First-principles data

With PBEsol, we obtain for Nb₆CN₂ [P3̄1m, no. 162] (P-31m order with 33% unlike pairs) an enthalpy of formation of -0.94 eV/atom.

Calculations on PbSi₅C₃Ge₃ [Pm, no. 6] with PBEsol yield an enthalpy of formation of 0.29 eV/atom.

With PBE, we obtain for cubic perovskite BaZrO₃ (started as Pm-3m) (remark: doubtful: it includes the strain energy of another functional's geometry) an enthalpy of formation of -3.28 eV/atom. Experiment gives it a formation enthalpy of -1780 kJ/mol (298 K, Barin's thermochemical tables).

With r2SCAN+D3(BJ), we obtain for SiO2 [P6222] (remark: doubtful: it includes the strain energy of another functional's geometry) an enthalpy of formation of -3.06 eV/atom. As measured, SiO2 (alpha quartz, P3121) has a formation enthalpy of -910.94 kJ/mol.

With MACE-MPA-0 (machine-learned potential), we obtain for CaMgPt₃O₈ [R3m, no. 160] an enthalpy of formation of -1.42 eV/atom.

Calculations on cubic Y₂O₃ with r2SCAN+rVV10 (remark: doubtful: it includes the strain energy of another functional's geometry) yield an enthalpy of formation of -3.98 eV/atom. Experimentally, Y2O3 (Ia-3) has a formation enthalpy of -1905.3 kJ/mol (298 K).

Calculations on LaB₆ [Pm3̄m, no. 221] with PBEsol yield an enthalpy of formation of -0.56 eV/atom. In experiments on it, the formation enthalpy is -400.4 kJ/mol (298 K, solution calorimetry in Pt).

Calculations on RbCaInP₂ [P4̄m2, no. 115] with PET-MAD-S 1.6 (machine-learned potential) yield an enthalpy of formation of -0.69 eV/atom.

Calculations on Be₃PBi [Pmm2, no. 25] with PET-OMat-S (machine-learned potential) yield an enthalpy of formation of 0.20 eV/atom.

Calculations on CuCl₂ [Fm3̄m, no. 225] with r2SCAN+D3(BJ) yield an enthalpy of formation of -0.23 eV/atom. Experiment gives CuCl2 (C2/m) a formation enthalpy of -220.1 kJ/mol (298 K).

Calculations on Hf4PtZn [C2/m] with SevenNet-l3i5 (machine-learned potential) yield an enthalpy of formation of -0.48 eV/atom.

With PBE, we obtain for Zr2W3N5 [I4/mmm] (remark: doubtful: it includes the strain energy of another functional's geometry) an enthalpy of formation of -0.51 eV/atom.

With PBE, we obtain for LiCuO [I4/mmm, no. 139] an enthalpy of formation of -1.20 eV/atom. As measured, it has a formation enthalpy of -391.1 kJ/mol, or -1.351 eV/atom (powder, 298 K, HCl solution calorimetry at room temperature).

Calculations on rutile (TiO₂) with PBEsol yield an enthalpy of formation of -3.14 eV/atom. In the lab, TiO2 (P42/mnm) shows a formation enthalpy of -912 kJ/mol, or -3.15 eV/atom (rutile, 298 K).

With PBEsol, we obtain for AlSc4InN6 [C2/m] an enthalpy of formation of -1.52 eV/atom.

Calculations on Hf₂Zr₃CN₄ [R3̄m, no. 166] with LDA (remark: doubtful: it includes the strain energy of another functional's geometry) yield an enthalpy of formation of -2.18 eV/atom.